1. Y16Bi15WO48 (R3): DFT (r2SCAN) mean atomic volume 15.5 Å^3/atom
2. CuLaSb2 (P4/nmm): DFT (r2SCAN) average energy of a set of vacancies 1.01 eV
3. Zn3In2Se6 (R3): r2SCAN+rVV10 calculated density 5.38 g/cm^3, signed distance to the hull of all other phases (positive above) 18 meV atom⁻¹, cohesive energy per atom 3.15 eV per atom
4. LaMgAuP2 (P3m1): DFT (r2SCAN) bulk modulus K 78 GPa
5. InHo5Te4 (I4/m): r2SCAN+rVV10 mean atomic volume 28.7 Å^3/atom
6. scheelite-type sodium dysprosium double tungstate (I-4): DFT (r2SCAN) rigidity modulus 37 GPa, E 97 GPa
7. hexagonal niobium disilicide: r2SCAN+rVV10 calculated density 5.69 g/cm^3, signed distance to the hull of all other phases (positive above) -144 meV atom⁻¹, cohesive energy per atom 6.03 eV per atom, DOS(EF) 0.34 per eV per atom [lab value: density 5.45 g/cm³ (hexagonal)]
8. CaLa2GeO6 (P21/c): hybrid DFT (HSE06) computed band gap Eg 6.05 eV
9. gallium monoarsenide (GaAs): HSE06 with spin-orbit coupling ΔEg (smallest vertical gap minus band gap, HSE06 with SOC) 0.00 eV, HSE06 band gap reduction due to spin-orbit coupling 0.12 eV
10. Mo7HfS16 (Cm): r2SCAN+D4 calculated density 5.12 g/cm^3, signed distance to the hull of all other phases (positive above) 71 meV atom⁻¹
11. perovskite calcium titanium trioxide (Pnma), neutral titanium vacancy, in the titanium-rich limit: DFT (r2SCAN) E_f 13.96 eV
12. Ga2Si2O7 (C2/c), neutral gallium vacancy: DFT (r2SCAN) M_tot(with vacancy) − M_tot(pristine) 3 μ_B
13. Sc2BC2 (I4/mmm): DFT (PBEsol) net magnetic moment μ 0.00 μB per atom
14. TaTiN2 (P4/mmm): DFT (r2SCAN) net magnetic moment μ 0.00 μB per atom
15. Co3W (P-6m2), (21-30) face: DFT (r2SCAN) specific surface energy 2.22 J m-2
16. V3AgO8 (P2_1/m): hybrid DFT (HSE06) computed band gap Eg 2.07 eV
17. YRbTe2 (P6_3/mmc): DD-r2SCANH with spin-orbit coupling computed band gap Eg 2.23 eV
18. Y2MoO6 (C2/c): evGW0 computed band gap Eg 4.51 eV
19. Ti5AuN4 (R-3m): DFT (r2SCAN) computed band gap Eg 0.00 eV
20. Bi2MgO4 (C2/m): r2SCAN+rVV10 calculated density 8.17 g/cm^3, signed distance to the hull of all other phases (positive above) 52 meV atom⁻¹, cohesive energy per atom 4.39 eV per atom
21. InSc3N2 (P6_3/mmc), (10-12) face: DFT (r2SCAN) vacuum work function 3.16 eV
22. GaPd2La2 (P4/mbm): DFT (r2SCAN) heat of formation -0.83 eV per atom
23. cubic dithallium trioxide: DFT (r2SCAN) mean atomic volume 14.9 Å^3/atom [lab value: volume 14.61 Å³/atom (diffraction)]
24. Co4TaZr (F-43m): DFT (r2SCAN) calculated density 10.52 g/cm^3, signed distance to the hull of all other phases (positive above) 96 meV atom⁻¹, cohesive energy per atom 5.54 eV per atom, DOS(EF) 0.82 per eV per atom